formula, symmetry, case, functional, remark, result, experiment
monoclinic ZrPtSe2Te2, "Pm, No. 6", "2D slab, 2 layers", PBE+D3(BJ), doubtful, work function 4.81 eV, -
orthorhombic GaAl5P6, "C222, No. 21", "neutral antisite Al on the P sublattice (next to 3 Al and 1 Ga), 24-atom cell", HSE06, doubtful, calculated widest gap near the Fermi level 0.474 eV; net spin moment of the cell 0.000 μB, -
(10-10)-oriented trigonal TaNb2C3 surface, "P-3m1, No. 164", 8.2 Å film, PBEsol, -, mean distance to the nearest neighbour 2.083 Å; distance between the film's outermost nuclei 6.960 Å; shortest distance between two atoms 2.011 Å, -
orthorhombic ordered Sn0.25Ge0.25Si0.5O2, "Pmmm, No. 47", -, PBEsol, -, formation energy -2.15 eV per atom, -
rock-salt PbSe, -, "S atom occupying a Se lattice site, 1 in 16", PET-MAD-S 1.6 (machine-learned potential), -, substitution energy 0.00 eV, -
Ti2MnCo, P4/mmm, "(110) surface, 8.4 Å film", PBE, -, density of states within about 0.2 eV of the Fermi level 0.826 states/eV per atom; spin polarisation near the Fermi level -37.31 %; largest spin moment on one atom 2.083 μB, -
trigonal Mg3SSeTe, "P3m1, No. 156", -, PBE0@PBE, -, calculated band gap 2.89 eV, -
rhombohedral Ga2NP, "R3m, No. 160", -, PBEsol, -, lattice constant a 3.510 Å; lattice constant c 17.49 Å; density 4.924 g/cm³; mean distance to the nearest neighbour 2.065 Å; shortest distance between two atoms 1.954 Å, -
La2Zn17, R-3m, -, r²SCAN, -, lattice constant a 9.023 Å; lattice constant c 13.16 Å, "a = 9.132, c = 13.334 Å (diffraction)"
orthorhombic Fe3NiAs2, "Pmn21, No. 31", -, PBEsol, -, density of states within about 0.4 eV of the Fermi level 0.883 states/eV per atom; spin polarisation near the Fermi level -44.66 %; largest spin moment on one atom 1.779 μB, -
NbMn, R-3m, "(10-10) surface, 4.3 Å film", LDA, doubtful, work function 3.73 eV, -
(010)-oriented monoclinic CoFe surface, "P21/m, No. 11", 5.9 Å film, AM05, doubtful: it includes the strain energy of another functional's geometry, surface energy 2.89 J/m², -
Pb3C2Ge, C2221, -, PBE, -, lattice constant a 5.771 Å; lattice constant b 16.84 Å; lattice constant c 5.716 Å; density 8.588 g/cm³; mean distance to the nearest neighbour 2.410 Å; mean distance from Ge to its 4 nearest neighbours 2.685 Å, -
monoclinic ordered Ge2.5Si0.5N4, "Pm, No. 6", "C atom occupying a N lattice site (site 2 of 8), 1 in 16", PBEsol, -, substitution energy 2.80 eV, -
PtCuSn2, P-6m2, "neutral Cu vacancy, 32-atom cell", PBEsol, -, mean outward shift of the defect site's first shell of neighbours -0.073 Å; largest shift of a host atom 0.103 Å, -
monoclinic ordered Ga0.75Al0.25As, "Pm, No. 6", "neutral vacant Ga site (site 5 of 6), 32-atom cell, from the pure elements", PBEsol, doubtful, formation energy 3.15 eV, -
monoclinic In2O3, "C2/m, No. 12", -, HSE06@PBE, -, calculated band gap 2.46 eV, "In2O3 (Ia-3): optical gap 3.75 eV (direct, undoped)"
InVSe4, Pmn21, -, LDA, -, density of states within about 0.4 eV of the Fermi level 0.571 states/eV per atom, -
GeS, -, 2D slab, HSE06@PBE, -, calculated widest gap near the Fermi level 2.499 eV; calculated gap between filled and empty levels 2.499 eV, -
trigonal ordered In0.5Al0.5N, "P3m1, No. 156", "Cd atom occupying an Al lattice site (site 2 of 2), 1 in 8", PBEsol, -, substitution energy 4.70 eV, -
trigonal SnPtSe4, "P-3m1, No. 164", "P atom occupying a Se lattice site (next to 3 Pt), 1 in 16", PET-MAD-S 1.6 (machine-learned potential), doubtful: it includes the strain energy of another functional's geometry, substitution energy 0.84 eV, -
(100)-oriented orthorhombic ordered Zr0.5Ti0.5O2 surface, "Pmn21, No. 31", 3.9 Å film, SevenNet-0 (machine-learned potential), -, surface energy 0.42 J/m², -
(110)-oriented tetragonal Ti2HfCN2 surface, "I4/mmm, No. 139", 8.8 Å film, r²SCAN, -, density of states within about 0.2 eV of the Fermi level 0.288 states/eV per atom, -
NbC, P63/mmc, "(10-10) surface, 5.4 Å film", PBE, -, work function 3.75 eV, NbC (Fm-3m): work function 3.8 eV